Calculated properties

With DFT-PBEsol, we obtain for hexagonal UAu2 (space group P6/mmm, hexagonal) (remark: not the ground state) a magnetic moment of 0.7 μB per atom.
With r2SCAN+rVV10, we obtain for Ti2ZrMoS8 (space group P2/m) (-2.25% uniaxial strain along [100]) a magnetic moment of 0.1 μB per atom.
Measurements on unstrained Ni0.75Au0.25 (alloy, Fm-3m) find a saturation moment per atom of 0.32 μB (quenched solid solution, from saturation magnetisation extrapolated to 0 K). With HSE12s, we obtain for tetragonal Ni3Au (space group I4/mmm, tetragonal) (same cell size and shape as Ni3Cu) (remark: doubtful: the run may have ended in a false, metastable or unconverged electronic or spin state) a magnetic moment of 0.7 μB per atom.
With DFT-r2SCAN, we obtain for CoSn (space group Pm-3m) a magnetic moment of 0.5 μB per atom.
Calculations on Ba2CuWO6 (space group I4/mmm) with DFT-HSE06 yield a magnetic moment of 0.1 μB per atom.
Calculations on CrAl3 (space group I4/mmm) with SOGGA11 (remark: not the ground state) yield a magnetic moment of 0.5 μB per atom.
Calculations on Fe2CrCSn (space group P4/mmm) (+2% biaxial strain in the (001) plane, other dimensions held) with DFT-r2SCAN yield a magnetic moment of 1.4 μB per atom.
With DFT-PBEsol, we obtain for MnFeCo2Ge2 (space group Pmc21) a magnetic moment of 1.0 μB per atom.
Calculations on tetragonal BaCaMnCoO5 (space group I4/mmm, tetragonal) (+2% [001] uniaxial strain) with DFT-HSE06 yield a magnetic moment of 0.8 μB per atom.
Experiment gives VPt3 (I4/mmm) a saturation moment per atom of 0.025 μB (4.2 K, high-field magnetization to 150 kOe). Calculations on D022 VPt3 (space group I4/mmm, tetragonal) ((001)-layered antiferromagnetic order) with DFT-r2SCAN yield a magnetic moment of 0.0 μB per atom.
Calculations on tetragonal Co4Ga (space group I4/m, tetragonal) (ferromagnetically ordered) with PBEsol+SOC yield a magnetic moment of 1.0 μB per atom.
With DFT-HSE06, we obtain for CoPd4Ni2Au (space group P4mm) a magnetic moment of 0.7 μB per atom.
With DFT-r2SCAN, we obtain for monoclinic CaVO2 (space group C2/m, monoclinic) a magnetic moment of 0.0 μB per atom.
Calculations on orthorhombic MnFeZn4 (space group Immm, orthorhombic) ([100], [001] shear strain component = +2.25%) with HISS yield a magnetic moment of 1.1 μB per atom.
Calculations on tetragonal CoPd2Ni9 (space group P4/mmm, tetragonal) with DFT-PBEsol yield a magnetic moment of 0.7 μB per atom.
Calculations on tetragonal CeBiTe (space group P4/nmm, tetragonal) with DFT-r2SCAN (remark: doubtful: the cells may be in different spin or electronic states, so their differences needn't come from the stated change) yield a magnetic moment of 0.3 μB per atom.